First-principles data

Compound & Space group & Case & Theory & Remark & Result & measured \\
\hline
Pb2HfZrO6 & Fm-3m & - & r2SCAN meta-GGA & doubtful & hole mass (harmonic mean over directions) 0.771 m_e & - \\
MoRu2Al & Fm-3m & - & DFT (PBE) & - & density of states within about 0.2 eV of the Fermi level 0.968 states/eV per atom; mean Fermi velocity 2.399 10⁵ m/s; shear modulus (Hill average) 85.24 GPa; Young's modulus (Hill average) 229.1 GPa; elastic constant C11 323.4 GPa; elastic constant C12 205.1 GPa & - \\
VMo3N4 & P-3m1 & - & MACE-MPA-0 (machine-learned potential) & - & elastic constant C44 182.6 GPa; Poisson's ratio (Hill average) 0.299; longitudinal speed of sound in a polycrystal 8.832 km/s; transverse speed of sound in a polycrystal 4.726 km/s; elastic Debye temperature 736.2 K & - \\
4H-zinc sulfide & - & (0001) plane strained biaxially by +1.2% & SevenNet-0 (machine-learned potential) & - & volume 20.6 Å³ per atom & unstrained ZnS (4-layer polytype, P63mc): volume 19.81 Å³/atom (diffraction) \\